Calculated properties

Calculations on SnCd (Pm-3m, #221) (cell parameters taken from InSn) with HSE06 yield a calculated band gap of 0.00 eV.
With WC, we obtain for Sc3YO6 (R-3, #148) a calculated band gap of 4.14 eV.
With r2SCAN, we obtain for CaTiO3 (calcium titanium trioxide) (R-3, #148) a shear modulus (Hill average) of 66.38 GPa, a Young's modulus (Hill average) of 173.7 GPa, an elastic constant C11 of 281.2 GPa, an elastic constant C12 of 135.6 GPa, an elastic constant C13 of 84.97 GPa and an elastic constant C33 of 215.3 GPa. When CaTiO3 (Pnma) is measured, the shear modulus is 106 GPa (ultrasonic interferometry).
With HSE06, we obtain for GeSi2 (P-3m1, #164) (external pressure of 1 GPa) a calculated band gap of 1.09 eV.
Calculations on InAuHf (F-43m, #216) ((001) plane strained biaxially by +2%, remaining dimensions unchanged) with r2SCAN yield an energy relative to the unstrained cell of 14.67 meV/atom and a mean in-plane stress, positive in tension of 5.110 GPa.
With r2SCAN, we obtain for Al4AgCaGe2 (R-3m, #166) a formation energy of -0.30 eV per atom.
With HSE06, we obtain for RuNiZnCa2 (Cm, #8) a calculated band gap of 0.00 eV.
With PBEsol, we obtain for BiYS3 (P2_1/m, #11) a bulk modulus of 62 GPa.